Computed values

Within r2SCAN+D3(BJ)-ATM, triclinic TeSe3O (space group P1) (ε_biax = -2% in the (010) plane) is found to have a V/N of 25.4 Å^3/atom. Within OFR2, tetragonal ZrTa2Ru3 (space group P4/mmm) is found to have an electronic DOS in a window of about ±0.2 eV centered on the Fermi energy of 0.817 states/eV per atom. Within optPBE-vdW, tetragonal BaSr3Ni4Si4 (space group I4mm) (ε_biax = +2.25% in the (100) plane) is found to have a V/N of 25.1 Å^3/atom. Within MACE-MPA-0 (machine-learned potential), PbSi3CGe3 (space group R3m) is found to have an arithmetic mean of the Voigt and Reuss shear moduli of 30.57 GPa, a Young's modulus E in the Hill approximation of 80.07 GPa, an elastic stiffness c11 of 115.1 GPa, an elastic stiffness c12 of 48.87 GPa, an elastic stiffness c13 of 42.96 GPa and an elastic stiffness c33 of 131.5 GPa. trigonal GaAlAsSb (space group P3m1) (at 2 GPa) was studied in DFT-PBEsol, where its V/N equals 24.9 Å^3/atom. β-cristobalite-type GeO2 (space group I-42d) (ε_biax = +1% in the (001) plane) was studied in DFT-r2SCAN, where its wavenumber of the lowest-lying optical phonon at the Brillouin zone centre (negative if imaginary) equals 148.4 1/cm, its κl,avg (300 K) equals 10.98 W/m-K, its κL perpendicular to c at 300 K equals 12.52 W/m-K, its phonon thermal conductivity along the c-axis at 300 K equals 7.905 W/m-K and its lattice thermal conductivity (κxx + κyy + κzz)/3 at 300 K with one isotope per element equals 11.13 W/m-K. Experimentally, GeO2 (P42/mnm) has a thermal conductivity of 52.9 W/(m K) (film, 1100 nm, along c, 300 K, time-domain thermoreflectance). Within r2SCAN+rVV10, trigonal Cs2CoS2F (space group P-3m1) is found to have an enthalpy of formation of -1.46 eV/atom. tetragonal BaScIn2 (space group P4/mmm) was studied in DFT-HSE06, where its enthalpy of formation equals -0.46 eV/atom.